| formula | symmetry | case | functional | atomic volume [A^3/atom] | observed |
|---|---|---|---|---|---|
| Co₆ZrSiGe₅ | P6mm | - | MACE-MPA-0 (machine-learned potential) | 13.1 | - |
| InP | Pa3̄ | - | CHGNet 0.3.0 (machine-learned potential) | 24.0 | InP (F-43m): volume 25.27 Å³/atom (diffraction) |
| MgPbO₂ | P4mm | - | rev-vdW-DF2 | 18.0 | - |
| fcc Sc | - | - | r2SCAN | 25.2 | volume 23.41 Å³/atom (diffraction) |
| ordered PbS₀.₂₅Se₀.₇₅ | Pmm2 | space group Pmm2 prior to optimization | rev-vdW-DF2 | 28.7 | - |
| TaW₂ReS₈ | Pmm2 | - | PBE+D3(BJ) | 17.3 | - |
| Ni3AuCu2Sn2 | Pm | -1.2% biaxial strain in the (001) plane | PET-OMat-S (machine-learned potential) | 14.4 | - |
| CoZnOSe | P3m1 | - | CHGNet 0.3.0 (machine-learned potential) | 17.0 | - |
| LaScAl₂O₆ | P4/mmm | under 15 GPa | PBE | 9.7 | - |
| AgCuO4 | Amm2 | at 5 GPa | PET-MAD-S 1.6 (machine-learned potential) | 10.0 | - |
| ordered Ge₀.₂₅Si₀.₇₅ | R3̄m | - | revTPSS | 22.0 | - |
| ZrMoP | P6̄2m | - | PBEsol | 15.6 | - |
| ordered In₀.₂₅Ga₀.₂₅Sc₀.₅N | R3m | - | PBE | 14.3 | - |
| SnGe3S4 | Cmmm | - | PBEsol | 20.9 | - |
| HfTaMoC₃ | C2 | - | PET-MAD-S 1.6 (machine-learned potential) | 11.2 | - |
| Ni₃Ag₃GaBi | Pmm2 | - | PBE | 17.1 | - |
| Pb₂ZrSnO₆ | Pmm2 | - | r2SCAN | 14.2 | - |
| Ti5MoN6 | C2/m | -1.2% uniaxial strain along [001] | PET-MAD-S 1.6 (machine-learned potential) | 9.5 | - |
| ordered In₀.₄Ga₀.₄Al₀.₂As | Cm | +1% uniaxial deformation along [001] | GFN1-xTB (tight binding) | 24.1 | - |
| ordered Ge₀.₅Si₀.₅O₂ | P2₁ | - | PBE | 16.1 | - |
| In2GaAlO6 | Cm | - | LDA | 11.0 | - |
| Hg₃S₂Se | Imm2 | - | PBEsol | 26.5 | - |
| ScGaAlN₃ | Imm2 | +1% (001) biaxial strain | PBE | 10.2 | - |
| MnFe₂Co₃Ni₆ | Pmm2 | - | PBEsol | 10.6 | - |
| In₂B₂N₃P | P3m1 | - | PET-OMat-S (machine-learned potential) | 12.5 | - |
| 1T-NbSe₂ | P3̄m1 | -1% (0001) biaxial strain | GFN1-xTB (tight binding) | 17.1 | unstrained NbSe2 (P-6m2): volume 21.56 Å³/atom (diffraction) |
| CdF₂ | P4₂/mnm | - | PBE | 16.0 | CdF2 (Fm-3m): volume 13.03 Å³/atom (diffraction) |
| Ti₅Nb₂NiSi₈ | Pm | +2% (001) biaxial strain | r2SCAN | 15.0 | - |
| BaAg₂As₂ | I4/mmm | under 20 GPa | CHGNet 0.3.0 (machine-learned potential) | 19.5 | - |
| ordered Sn₀.₅Si₀.₅ | Pmma | -2% (010) biaxial strain | GFN1-xTB (tight binding) | 26.7 | - |
| Hf₃Al₃C₅ | P6₃/mmc | - | PET-MAD-S 1.6 (machine-learned potential) | 11.9 | - |
| VSnSe₄ | P3̄m1 | +0.75% (0001) biaxial strain | PBE+D3(BJ) | 22.5 | - |